1. Rb2PtF6 (P-3m1): r²SCAN lowest optical-branch frequency at the BZ center (negative for an imaginary mode) 75.87 cm⁻¹, average electronic part of the relative permittivity 2.370, static refractive index n(0) averaged over directions 1.539, n_e − n_o -0.036; vs measured: refractive index 1.542 (powder, at 589 nm, in the basal plane, grain immersion in white light)
2. MoLi7 (Fm-3m): GGA-PBE (remark: doubtful: the cell isn't fully relaxed) average volume per atom 18 Å³ per atom
3. AuGaBr4 (C2/m): r²SCAN (remark: doubtful: it includes the strain energy of another functional's geometry) E_f -0.7 eV per atom
4. PtCd2Zn (P4/mmm), [001] axis strained uniaxially by -1%: SevenNet-l3i5 (machine-learned potential) average volume per atom 18 Å³ per atom
5. PbZnTe2 (I4/mcm), 2 GPa: GGA-PBEsol average volume per atom 26 Å³ per atom
6. ZrTi2N3 (C2/m), (010) biaxial strain, ε_∥ = +2.4%, ε_⊥ = 0: r²SCAN average nearest-neighbor distance 2.160 Å, shortest N–neighbor distance in the first coordination shell 2.128 Å, longest N bond length in the first coordination shell 2.371 Å
7. SiSn (Fm-3m): GFN1-xTB (tight binding) average volume per atom 20 Å³ per atom
8. Nb3WO8 (P2/m), [010] axis strained uniaxially by -3%: GGA-PBE average volume per atom 12 Å³ per atom
9. TeSnO4 (Cmmm): SevenNet-l3i5 (machine-learned potential) (remark: without LO-TO splitting) ω_max(Γ) 605 cm⁻¹
10. PdCoSi4 (R-3m), 10 GPa: WC mean density of states in a window of roughly ±0.2 eV centred on E_F 0.172 states/eV per atom
11. Hf3ZrO8 (I-42m), (100) plane strained biaxially by -1.2%: GGA-PBE strain energy E_s 4.465 meV/atom, mean in-plane stress σ_∥ (positive = tensile) -5.034 GPa
12. CuSiO3 (Pmn21), at 1 GPa: PBE+D3(BJ) mean density of states in a window of roughly ±0.2 eV centred on E_F 0.369 states/eV per atom
13. CdPdAl2 (Fm-3m): revPBE (remark: without LO-TO splitting) ω_max(Γ) 197 cm⁻¹
14. In2PAs (F-43m), -0.8% biaxial strain in the (001) plane: GLLB-SC computed bandgap energy 0.7 eV
15. In2GaAlN4 (Pm), -1% uniaxial strain along [001]: GGA-PBE computed smallest direct gap 0.702 eV
16. KLaHf2O6 (I-42m), [001] axis strained uniaxially by +1.5%: GGA-PBE average volume per atom 14 Å³ per atom